Computed values

LiZnSb (F-43m), Si substituting for Sb, 1 in 8 | DFT-PBEsol (remark: doubtful) | total spin magnetic moment of the cell: 0.220 μ_B | highest spin magnetic moment among all atomic sites: 0.011 μ_B
TaNb5N6 (Pmm2), Hf substituting for Nb (site 3 of 3), 10% Hf | DFT-HSE06 | calculated energy gap between occupied and unoccupied states: 0.000 eV
AuAgSb (P4/nmm), Ni substituting for Ag, 1 in 8 | SevenNet-l3i5 (machine-learned potential) | substitution energy E_sub: -0.10 eV
AuNaTe(11-20) (P6_3/mmc, hexagonal), 4.7 Å thick film | HSEsol | calculated direct gap E_g,dir: 1.203 eV
Zn2AuV(110) (P4/mmm, tetragonal), 5.8 Å thick film | DFT-PBEsol | work function Φ: 4.64 eV
Pt3Se5S (R3, rhombohedral), isolated sheet, 3 layers thick | PBE+D3(BJ) (remark: doubtful) | valence band maximum below the vacuum level: 4.91 eV
In2PtSr(001) (Cmcm, orthorhombic), 15.7 Å thick film | DFT-PBEsol (remark: doubtful) | D(E) averaged from about 0.2 eV below to about 0.2 eV above E_F: 0.532 states/eV per atom
GaAuPAs (R3m, rhombohedral) | DFT-PBEsol (remark: doubtful: it includes the strain energy of another functional's geometry) | ΔE_f: -0.02 eV atom⁻¹
Mg2CdZnO4 (P4mm), (110) surface, 6.6 Å film | HSE06@PBE | valence band maximum below the vacuum level: 6.12 eV
NaHFCl(11-20) (R3m, rhombohedral), 4.1 Å thick film | DFT-PBE | electron affinity χ: 2.17 eV
Ga5InPAs5 (Cm, monoclinic) | mBJ | calculated widest band gap in the vicinity of the Fermi level: 1.098 eV | calculated energy gap between occupied and unoccupied states: 1.098 eV
GeCSi6 (Cm, monoclinic) | SCAN | D(E) averaged from about 0.4 eV below to about 0.4 eV above E_F: 0.079 states/eV per atom
GaIn5Te3Se3 (Cm, monoclinic) | PET-OMat-S+D3(BJ) (machine-learned potential) (remark: without LO-TO splitting) | ω_max(Γ): 239 cm-1
ordered NiGe0.5Si0.5, (100)-oriented slab, film thickness ~9 Å | DFT-r2SCAN | work function Φ: 4.70 eV
NiS (P-3m1, trigonal), S-site Se, 1 out of 18 | vdW-DF-cx (remark: doubtful: it includes the strain energy of another functional's geometry) | substitution energy E_sub: 0.62 eV
SnHfCl8 (P2, monoclinic) | PBE+D3(BJ) | ΔE_f: -1.48 eV atom⁻¹
rutile GeO2(100), 6.6 Å thick film | DFT-PBE | electron affinity χ: 6.05 eV
1T-HfSe2 (P-3m1), sheet, 3 layers | PBE+D3(BJ) | calculated direct gap E_g,dir: 1.394 eV [measured: bulk HfSe2 (1T, P-3m1): smallest direct gap = 2.02 eV (reflectivity)]
Al3BN4 (P-43m, cubic) | PET-OMat-S (machine-learned potential) | ΔE_mix vs. F-43m BN and F-43m AlN: 217.9 meV atom⁻¹
B3 ZnO(110), 9.8 Å thick film | PBEsol+D3(BJ) | valence band maximum below the vacuum level: 6.06 eV [measured: ZnO (P63mc): ionisation energy = 7.82 eV (photoemission threshold)]
α-W, Mo on a lattice site, with 3.12% molybdenum | WC | D(E) averaged from about 0.4 eV below to about 0.4 eV above E_F: 0.473 states/eV per atom
SnGeSeS, sheet | DFT-PBEsol (remark: doubtful: it includes the strain energy of another functional's geometry) | E_mix (reference: SnGeSe2 and SnGeS2 sheets of the same type): 23.63 meV atom⁻¹
Mo3NbSe8 (Pmm2, orthorhombic) | r2SCAN+rVV10 (remark: doubtful) | D(E) averaged from about 0.4 eV below to about 0.4 eV above E_F: 0.256 states/eV per atom
MoTe2 (P2_1/m, monoclinic) | PBE+D3(BJ) | lattice parameter along the a axis: 6.333 Å | b-axis lattice constant: 3.460 Å | c: 13.20 Å | ρ: 8.085 g/cm^3 | avg. NN distance r_NN: 2.722 Å | cell angle beta (conventional cell): 94.20 deg [measured: a = 6.32, b = 3.469, c = 13.86 Å (1T' monoclinic, single crystal, 300 K, single-crystal X-ray diffraction, on the paper's own axes), density = 7.67 g/cm³ (β, monoclinic)]
Fe2AsI (P-6m2, hexagonal) | DFT-PBEsol | V/N: 17.9 Å³/atom
ordered AlTa0.25Nb0.75O4 (Immm, orthorhombic) | MACE-MPA-0 (machine-learned potential) | Voigt–Reuss–Hill shear modulus: 102.8 GPa | polycrystalline Young's modulus (Hill): 262.9 GPa | highest Γ-point phonon frequency of the simulation cell: 788.5 cm-1 | ΔE_mix vs. Cmmm AlNbO4 and Cmmm AlTaO4: -0.214 meV atom⁻¹ | Voigt-Reuss-Hill Poisson ratio ν_VRH: 0.279 | longitudinal sound velocity v_l (polycrystalline): 7.926 km s⁻¹
ordered InP0.75As0.25(010) (Cm, monoclinic), 6.3 Å thick film | DFT-PBEsol | valence band maximum below the vacuum level: 5.44 eV
ordered Mg0.25Cd0.25Zn0.5O(010) (Amm2, orthorhombic), 8.0 Å thick film | HSEsol | calculated electronic band gap: 0.60 eV
AlIn2P3 (P3m1, trigonal), neutral vacant P site (next to 3 Al and 1 In), supercell size: 24 atoms | DFT-r2SCAN (remark: doubtful: the moment doesn't fit the electron count, so bands are partly filled on this k-mesh) | calculated energy gap between occupied and unoccupied states: 0.000 eV
MnSe(001) (Fm-3m, cubic), 13.1 Å thick film | DFT-PBE (remark: not the ground state) | net magnetic moment μ: 2.29 μB/atom
ordered In0.75Ga0.25Te(100) (I-42m, tetragonal), 8.2 Å thick film | PET-OMat-S (machine-learned potential) | surface energy per unit area: 0.10 J m-2
MoTaV2C4 (C2/m, monoclinic) | DFT-PBEsol | D(E) averaged from about 0.2 eV below to about 0.2 eV above E_F: 0.454 states/eV per atom | Voigt–Reuss–Hill shear modulus: 208.6 GPa | polycrystalline Young's modulus (Hill): 516.9 GPa | Voigt-Reuss-Hill Poisson ratio ν_VRH: 0.239 | longitudinal sound velocity v_l (polycrystalline): 8.154 km s⁻¹ | transverse sound velocity v_t of the polycrystalline aggregate: 4.775 km s⁻¹